DFT results

crystal	space group	case	method	remark	electron affinity [eV]	observed
In2TeSe	-	atomically thin sheet	DFT-PBEsol	-	3.67	-
CuBiTeSe	Pmc21	(010) surface, 13.1 Å film	PW91	-	4.54	-
magnesium orthostannate (0 1 0)	Pbam	slab thickness = 4.9 Å	DFT-PBEsol	-	3.29	-
4H-germanium (0001)	P6_3/mmc	hydrogen-terminated film, 6.6 Å thick	r2SCAN+D3(BJ)	-	3.60	-
VTaO5 (0 1 0)	P2_1/m	slab thickness = 3.7 Å	DFT (LDA)	-	5.40	-
HfZrS4	C2/m	sheet, 1 layer	DFT-HSE06	-	5.03	-
caesium selenide (0 0 1)	Pnma	slab thickness = 21.4 Å	DFT-PBEsol	-	1.19	-
GeSiCSn (11-20)	P3m1	slab thickness = 7.4 Å	DFT-PBE	-	4.31	-
InGaAsSb (11-20)	P3m1	slab thickness = 8.7 Å	revPBE	-	3.82	-
HZO (0 1 0)	P2_1/m	slab thickness = 3.6 Å	DFT-PBE	-	2.46	-
orthorhombic barium bromide (0 0 1)	Pnma	slab thickness = 14.8 Å	PBEsol+D3(BJ)	-	1.47	-
CuRbTe (1 0 0)	P4/nmm	slab thickness = 4.7 Å	DFT-PBE	-	1.89	-
orthorhombic dicalcium germanide (0 1 0)	-	slab thickness = 7.2 Å	DFT-HSE06	-	3.00	-
Bi3SbSe3Te3	Pm	atomically thin sheet, number of layers: 1	PBE+D3(BJ)	doubtful	4.79	-
Mg2CdZnO4	R-3m	(11-20) surface, 7.7 Å film	DFT-PBE	-	4.10	-
low cristobalite (silicon dioxide)	-	(1 0 0) facet, slab thickness = 7.5 Å	PBE+D3(BJ)	-	2.31	SiO2 (amorphous): electron affinity 0.9 eV (300 K, approximate)
rock-salt SrS	Fm-3m	(110) surface, 16.9 Å film	DFT-PBE	-	1.99	-
Al3GaO6 (11-20)	R-3	slab thickness = 4.8 Å	DFT-PBE	-	3.93	-
Si3C (1 0 0)	Pmn2_1	slab thickness = 6.7 Å	DFT-PBEsol	-	4.62	-
InRbTe2	-	(101) thin film, about 8 Å thick, with potassium in place of the outermost rubidium	DFT-PBEsol	-	3.41	-
MgInAlO4	R3m	(11-20) surface, 6.6 Å film	DFT-PBEsol	-	4.00	-
ZnSn5O6	Pmm2	atomically thin sheet, number of layers: 1	r2SCAN+rVV10	doubtful	2.47	-
alpha-titanium nitride bromide	Pmmn	atomically thin sheet, 2-layer-thick film	PBE+D3(BJ)	-	5.62	-
Mo2SSe3	Cm	atomically thin sheet, 2-layer-thick film	optB88-vdW	doubtful	3.98	-
GaAlIn2P4 (0 1 0)	Cm	slab thickness = 4.0 Å	DFT-r2SCAN	-	3.58	-
silver(I) chloride	-	(001) thin film, about 11 Å thick, with potassium in place of the outermost silver	r2SCAN+rVV10	-	1.06	-
Li2FCl (11-20)	P3m1	slab thickness = 7.1 Å	RPBE	-	1.56	-
rutile-type zirconium oxide (1 0 0)	P4_2/mnm	slab thickness = 4.9 Å	DFT-PBEsol	-	3.19	ZrO2 (phase not stated): electron affinity 2.5 eV
In3GaTe4	I-42m	(100) surface, 4.1 Å film	DFT-PBE	-	4.14	-
ZnMgSSe (11-20)	P3m1	slab thickness = 4.0 Å	PBE0@PBE	-	2.63	-
In4Se3S	C2/m	atomically thin sheet, 2-layer-thick film	HSE06@PBE	-	4.25	-
3R-molybdenum ditelluride	-	atomically thin sheet, 2-layer-thick film	PBE0@PBE	doubtful	3.27	MoTe2 (P63/mmc): electron affinity 4.14 eV (film, 5.6 nm, UPS valence edge combined with the Tauc gap)